DFT results

## Ag2TaHf5 (space group No. 115), +1.2% uniaxial strain along [001]
PET-MAD-S 1.6 (machine-learned potential) results
energy relative to the unstrained cell: 1.751 meV/atom
uniaxial stress, positive in tension: 2.374 GPa

## FeBe5 (space group No. 216), no spin
RPA@PBEsol results
remark: doubtful: it includes the strain energy of another functional's geometry
energy relative to the ferromagnetic start: 97.60 meV per Fe atom

## ZnCN2 (space group No. 194)
GGA-PBEsol results
electron effective mass: 0.46 electron masses

## C10H34N4Li2O22P4 (space group No. 2)
rVV10 results
remark: doubtful: the cell isn't fully relaxed
formation energy: -0.98 eV per atom

## In6CoLa (space group No. 123)
HSE results
bulk modulus: 66 GPa

## MgCu2GeTe4 (space group Amm2)
SevenNet-l3i5 (machine-learned potential) results
shear modulus (Hill average): 12.83 GPa
Young's modulus (Hill average): 34.94 GPa
Poisson's ratio (Hill average): 0.362
longitudinal speed of sound in a polycrystal: 3.399 km/s
transverse speed of sound in a polycrystal: 1.580 km/s
elastic Debye temperature: 171.1 K

## BiMg2I (space group No. 123)
GGA-PBEsol results
density: 5.677 g/cm³
mean distance to the nearest neighbour: 2.993 Å
lattice constant a: 4.335 Å
lattice constant c: 5.986 Å
mean distance from the Mg site to its 6 nearest neighbours: 3.041 Å

## Cu3Ca3As2Sb (space group No. 189)
HSE results
remark: doubtful: it includes the strain energy of another functional's geometry
formation energy: -0.84 eV per atom

## AlPtMnTi (space group No. 216)
HSE results
calculated band gap: 1.11 eV

## FeB-type TiB, +1.5% uniaxial strain along [100]
GGA-PBEsol results
volume: 10.5 Å³ per atom
experiment: unstrained TiB (Pnma): volume = 10.67 Å³/atom (diffraction)

## AlCoFe2C (space group No. 123)
PET-OMat-S (machine-learned potential) results
bulk modulus: 209 GPa

## Ag3K2CsC6 (space group No. 12)
vdW-DF results
hole mass (harmonic mean over directions): 1.136 m_e